Yb(H2PO2)3 (C2/m): calculated and measured properties

Volume: measured: 12.82 Å³/atom (293 K, diffraction) | calculated: r2SCAN+rVV10 12.14 Å³/atom